Simulation summary

When lead hexachloroplatinate (PbPtCl6) (space group R-3m) is calculated with PBE, the mass per unit volume is 3.638 g/cc, the avg. NN distance r_NN is 2.423 angstrom, the a is 11.63 angstrom, the cell length c is 7.183 angstrom and the mean distance between the Cl site and its first-shell neighbors is 2.350 angstrom. When MgCdZn2O4 (space group Amm2) (shear strain of +0.75% between the [001] and [010] directions) is calculated with PBEsol, the avg. NN distance r_NN is 1.989 angstrom, the d_min(Mg–first shell) is 1.978 angstrom and the d_max from Mg to its first coordination shell is 2.021 angstrom. Experiment gives HfO2 (P21/c) a shear modulus of 109.2 GPa (powder, sonic resonance at room temperature) and a Debye temperature of 484 K (polycrystal, from elastic constants, from sonic-resonance elastic moduli). Experiment gives HfO2 (monoclinic, P21/c) a Young's modulus of 240 GPa (298 K). Experiment gives HfO2 (phase not stated) a Poisson's ratio of 0.25 (bulk value). We ran MACE-MPA-0 (machine-learned potential) on ferroelectric orthorhombic hafnium oxide and found that its Hill-averaged shear modulus G_H is 104.6 GPa, its Hill-averaged Young's modulus is 268.7 GPa, its Poisson's ratio (Hill) is 0.284, its aggregate compressional wave velocity V_P is 5.787 km s⁻¹, its shear sound speed (polycrystalline) is 3.178 km s⁻¹ and its elastic Debye temperature θ_D is 470.7 K. Measurements on Na2CO3 (C2/m) find a refractive index of 1.535 (powder). We ran r²SCAN on monoclinic sodium carbonate and found that its wavenumber of the lowest-lying optical phonon at the Brillouin zone centre (negative if imaginary) is -57.64 cm^-1, its average high-frequency dielectric constant is 2.273 and its orientationally averaged refractive index in the long-wavelength limit is 1.508. We ran LDA on SnSSe (space group Cm) (under biaxial strain of -2% in the (001) plane) and found that its electron band mass is 0.33 m0. In experiments on SnO2 (P42/mnm), the bulk modulus is 205 GPa. When rutile SnO2 (space group P42/mnm) is calculated with PBE, the bulk modulus K is 173 GPa. Experimentally, Fe (Im-3m) has a C12 of 146.5 GPa (bcc, extrapolated to 0 K), a C44 of 116 GPa (bcc, 250 K), an ordered moment of 2.2 μB (for Fe, polarized neutron diffraction), a Poisson's ratio of 0.29 (α, bcc), a longitudinal speed of sound of 5.85 km/s (plate (bulk) velocity) and a transverse speed of sound of 3220 m/s. When bcc iron is calculated with PBEsol, the elastic stiffness c12 is 172.7 GPa, the elastic stiffness c44 is 122.0 GPa, the largest atomic spin magnetic moment is 2.226 μ_B, the Poisson's ratio (Hill) is 0.304, the aggregate compressional wave velocity V_P is 6.462 km s⁻¹ and the shear sound speed (polycrystalline) is 3.426 km s⁻¹. We ran SCAN on Bi2ScAlO6 (space group C2/m) (remark: doubtful: it includes the strain energy of another functional's geometry) and found that its formation energy from the elements is -2.28 eV per atom. We ran PBE on Ag2BC2 (space group I4/mmm) and found that its volume per atom is 13.2 Å3/atom. When Ag3Cu2CoSn2 (space group R3m) is calculated with PBEsol, the density of states N(E) averaged over approximately E_F ± 0.2 eV is 0.580 states/eV per atom, the spin polarization ratio near the Fermi energy is -50.21 % and the largest atomic spin magnetic moment is 1.311 μ_B. We ran PBE on TiO2 (space group Pnma) (+2% biaxial strain in the (010) plane, other dimensions held) and found that its avg. NN distance r_NN is 1.871 angstrom, its d_min(Ti–first shell) is 1.826 angstrom and its d_max from Ti to its first coordination shell is 2.035 angstrom. We ran PET-OMat-S (machine-learned potential) on Sn7Se6Te (space group C2/m) and found that its wavenumber of the lowest-lying optical phonon at the Brillouin zone centre (negative if imaginary) is -37.12 cm^-1. We ran PBE on In2AlSb3 (space group I-4m2) (remark: doubtful: the result may have an error that comes from the set-up or the analysis) and found that its aggregate compressional wave velocity V_P is 3.652 km s⁻¹, its shear sound speed (polycrystalline) is 2.030 km s⁻¹ and its elastic Debye temperature θ_D is 207.2 K. When a two-dimensional crystal of GeCrTe3 (in-plane ε_xx = ε_yy = +1.2%) is calculated with HSE06, the conduction band minimum below the vacuum level is 4.36 eV. We ran PBE on GeZr2O6 (space group C222) (remark: doubtful) and found that its directionally averaged hole effective mass (harmonic mean) is 3.263 m0. When TaNb5N6 (space group Pmm2) (under biaxial strain of -0.5% in the (100) plane) is calculated with PET-OMat-S (machine-learned potential), the elastic strain energy is 1.302 meV/atom and the ⟨σ_∥⟩ (tension positive) is -3.747 GPa.